Simulation summary

AuCu3-type YPt3
functional: DFT-r2SCAN
formation energy: -1.06 eV/atom
expt.: formation enthalpy -347.6 kJ/mol, or -0.9007 eV/atom (direct synthesis calorimetry)

Ag2CdSiTeSe3 (Cm)
functional: r2SCAN+rVV10
formation energy: -0.34 eV/atom

Ba3SnO4 (#31)
functional: DFT-r2SCAN
formation energy: -2.46 eV/atom

LaGe (Pnma)
functional: r2SCAN+rVV10
formation energy: -0.95 eV/atom

Ni6O7 (P-1)
functional: DFT-r2SCAN
formation energy: -1.10 eV/atom

ordered Cd0.0625Zn0.9375BeSe2 (#82)
functional: B3LYP
formation energy: -0.94 eV/atom

Cu16Fe8Si7AsSe32 (#5)
functional: DFT-r2SCAN
formation energy: -0.35 eV/atom

c-boron monoarsenide
functional: DFT-HSE06
formation energy: -0.11 eV/atom

ordered Mg0.5Hg0.5Te0.5Se0.5 (#160)
functional: r2SCAN+rVV10
formation energy: -0.72 eV/atom

TiZn4 (#74)
functional: DFT-PBEsol
formation energy: -0.16 eV/atom

Mn3FeAl4 (P4/mmm)
functional: DFT-r2SCAN
formation energy: -0.29 eV/atom

glaserite-type K3ScV2O8
functional: r2SCAN+rVV10
formation energy: -2.83 eV/atom

V15CoC8 (Cm)
functional: DFT-r2SCAN
formation energy: -0.49 eV/atom

half-Heusler titanium nickel stannide
functional: DFT-r2SCAN
formation energy: -0.58 eV/atom

ordered Hg0.4Cd0.4Zn0.2Te (#119)
functional: r2SCAN+rVV10
formation energy: -0.37 eV/atom

Ba3Er2O5Te (#123)
functional: DFT-r2SCAN
formation energy: -3.22 eV/atom